Simulation summary

Within PBE, the neutral v_S defect in a sheet of NbSSe (36-atom supercell) (remark: doubtful) is found to have a WF of 5.38 eV.
Within BLYP+D3, rhombohedral ordered InSe0.5S0.5 (R3m, No. 160) (remark: without LO-TO splitting) is found to have a top zone-centre optical mode of 251 cm-1.
Within PBEsol, tetragonal B2SbP (P-4m2, No. 115) (remark: doubtful) is found to have a low-frequency dielectric constant of 11.6.
Within PBEsol, cubic Ga4P3N (P-43m, No. 215) is found to have a mean atomic volume of 17.6 Å^3/atom.
Within PBEsol, cubic Ta3Ni2Si (Fd-3m, No. 227) is found to have a near-Fermi-level density of states (DOS, window half-width ≈ 0.4 eV) of 0.835 states/eV per atom.
orthorhombic Ta3W2C5 (Immm, No. 71) was studied in PBE, where its calculated density equals 14.78 g/cm^3, its average distance from each atom to its closest neighbor equals 2.208 Å, its unit cell dimension a equals 3.127 Å, its cell parameter along the b axis equals 4.434 Å, its length of lattice vector c equals 15.73 Å and its mean separation ⟨d⟩ between tungsten and its 6 closest neighbors equals 2.217 Å.
The (10-10) surface of Li3YBi2 (P-3m1) (8.1 Å film) was studied in PBE, where its ionization energy equals 3.56 eV.
A (110) film of MnRh (about 8 Å thick, with Ti for the outermost Mn) was studied in PBEsol, where its magnetization M equals 0.98 μB per atom.
As measured, bulk BaZrS3 (orthorhombic perovskite, Pnma) has a band gap of 1.96 eV (single crystal, 80 K, photoluminescence). the perovskite BaZrS3(100) surface (Pnma, No. 62) (14.2 Å slab) was studied in HSE06@PBE, where its calculated band gap equals 2.35 eV.
The B_C defect in rhombohedral TiTaC2 (R-3m, No. 166) (1 of 14 replaced) was studied in MACE-MPA-0 (machine-learned potential), where its energy of substitution equals 0.61 eV.
The neutral v_Zr defect (site 1 of 2) in monoclinic ordered Hf0.4Zr0.6N (C2/m, No. 12) (30-atom supercell) was studied in revTPSS, where its near-Fermi-level density of states (DOS, window half-width ≈ 0.4 eV) equals 0.253 states/eV per atom.
trigonal ordered Mg0.25Cd0.25Zn0.5S (P3m1, No. 156) was studied in PET-OMat-S (machine-learned potential), where its GH equals 22.82 GPa, its polycrystalline Young's modulus (Hill) equals 60.72 GPa, its stiffness matrix element C11 equals 89.78 GPa, its stiffness matrix element C12 equals 44.86 GPa, its stiffness matrix element C13 equals 39.08 GPa and its stiffness matrix element C33 equals 112.8 GPa.
Within r2SCAN, the neutral v_N defect in hexagonal NbMoN2 (P-6m2, No. 187) (48-atom supercell) is found to have a near-Fermi-level density of states (DOS, window half-width ≈ 0.4 eV) of 0.422 states/eV per atom.
α-spodumene (LiAlSi2O6) was studied in PBE, where its calculated band gap equals 5.57 eV.
A neutral B interstitial in AlB2-type MnB2 (P6/mmm) (24-atom cell, B-rich) was studied in revTPSS (remark: doubtful: it includes the strain energy of another functional's geometry), where its formation energy E_f equals 4.09 eV.
monoclinic Mg2ZnCd3O6 (Cm, No. 8) was studied in SevenNet-l3i5 (machine-learned potential), where its bulk modulus equals 106 GPa.
The P_S defect in O3-type NaCrS2 (R-3m, No. 166) (1 of 14 replaced) was studied in r2SCAN+rVV10 (remark: doubtful: it includes the strain energy of another functional's geometry), where its energy of substitution equals 2.65 eV.
The (100) surface of MnP-type NiSi (Pnma) (5.1 Å film) was studied in PBEsol, where its surface energy equals 2.41 J/m^2.
Within LAK, epsilon-AuSn2 is found to have a near-Fermi-level density of states (DOS, window half-width ≈ 0.4 eV) of 0.279 states/eV per atom.
The Mo_Hf defect (6-fold site) in tetragonal Hf3Ge2 (P4/mbm, No. 127) (1 of 18 replaced) was studied in r2SCAN, where its unit cell dimension a equals 7.101 Å, its length of lattice vector c equals 3.667 Å, its mean dopant-site bond length (CN = 6) equals 2.741 Å and its relative change in mean atomic volume equals -1.338 %.
The neutral S_i defect in rock salt MgS (Fm-3m, No. 225) (supercell of 32 atoms, under magnesium-rich conditions) was studied in SCAN (remark: doubtful: the cell, or its vacuum, may be too small for this result), where its formation energy E_f equals 6.13 eV.
Within PBE, the trigonal ordered Sc0.5Ga0.25Al0.25N(11-20) surface (P3m1, No. 156) (6.6 Å slab) is found to have an ionization energy of 4.31 eV.
Within PBEsol, Ge substituting for Al (site 4 of 5) in In3Al5P8 (Cm) (1 in 10) (remark: doubtful) is found to have an energy of substitution of 1.73 eV.
The Fe_Zn defect in cubic ordered ZnSe0.25S0.75 (P-43m, No. 215) (1 of 16 replaced) was studied in PBEsol (remark: doubtful), where its M_tot per cell equals 4.001 Bohr magnetons.
As measured, bulk CuI (F-43m) has a band gap of 2.95 eV. Within LDA, a sheet of CuI (P4/nmm) (3 layers) is found to have a calculated direct band gap of 2.041 eV.
The neutral Mo_i defect in molybdenite (MoS2) (P6_3/mmc, No. 194) (24-atom supercell) was studied in revTPSS, where its calculated gap between the highest occupied and lowest unoccupied levels equals 0.000 eV.
the tetragonal HfGeO4(001) surface (I4_1/a, No. 88) (7.9 Å slab) was studied in PBEsol, where its ionization energy equals 7.55 eV.
Measurements on bulk AgCuS (room-temperature orthorhombic (beta), Cmc21) find a band gap of 1.25 eV (powder, 300 K, diffuse reflectance). Within revPBE+D3(BJ), the orthorhombic AgCuS(010) surface (Cmcm, No. 63) (13.5 Å slab) is found to have a calculated direct band gap of 0.734 eV.
Within r2SCAN, monoclinic CdSnAsP (Cc, No. 9) is found to have a mean separation ⟨d⟩ between cadmium and its 4 closest neighbors of 2.617 Å.
Within PBEsol, triclinic ordered Na0.5Li0.5CaHSiO4 (P1, No. 1) is found to have a conduction-band effective mass of 0.47 m_e.
orthorhombic TaNb2Ge6 (C222, No. 21) was studied in MACE-MPA-0 (machine-learned potential), where its bulk modulus equals 183 GPa.
Sn3SiGe2O12 (P2) was studied in PBE (remark: doubtful), where its harmonic average of the effective mass of holes over crystal directions equals 5.802 m_e.